Computed values

compound & space group & case & functional & remark & average volume per atom [Å^3/atom] & observed \\
\hline
HfNi2Al5 & I4/mmm & -3% biaxial strain in the (001) plane & CHGNet 0.3.0 (machine-learned potential) & - & 14.4 & - \\
B₂CrGaO₆ & R3̄ & parallel (FM) spin order & GGA-PBEsol & - & 8.6 & - \\
Kr & Im-3m & - & HSE06+D3 & doubtful: two programs disagree under rVV10 & 55.4 & - \\
Ti-In compound Ti₃In₅ & Pmmm & - & GGA-PBEsol & - & 19.3 & - \\
calcium copper zinc selenide (CaCuZn₂Se₄) & I4̄2m & +1.2% axial strain in the [110] direction & GGA-PBEsol & - & 24.4 & - \\
hafnium zirconium titanium oxide (HfZr₂TiO₈) & C222 & +3% biaxial strain parallel to (010) & LDA & - & 13.4 & - \\
Pb₃SSe₃Zn & Amm2 & at p = 0.5 GPa & r²SCAN & - & 27.6 & - \\
Heusler Co₂SnZr & Fm3̄m & - & r²SCAN & - & 15.3 & volume 15.13 Å³/atom (diffraction) \\
Ti-In compound Ti₃In & Cmcm & - & r²SCAN & - & 18.0 & - \\
Ga₂MgSSe₃ & P1 & +1% axial strain in the [001] direction & HSE & - & 25.0 & - \\
Lu-Pd-Al compound LuPd₅Al₄ & P4/mmm & - & r²SCAN+SOC & - & 15.2 & - \\
Cd₆MgSe₅Te₂ & R3m & - & r²SCAN & - & 30.4 & - \\
AgCuO & P21/m & - & MACE-MPA-0 (machine-learned potential) & - & 15.7 & - \\
C3H3BrN2O3 & P21/m & +0.5% biaxial strain in the (100) plane & r²SCAN+D3(BJ) & - & 11.8 & - \\
2H-niobium(IV) selenide & P6₃/mmc & - & rev-vdW-DF2 & doubtful: a label or description may not fit the structure that was computed & 22.1 & volume 21.44 Å³/atom (diffraction) \\
TiSiGe & Fdd2 & +3% uniaxial strain along [100] & r²SCAN & - & 15.2 & - \\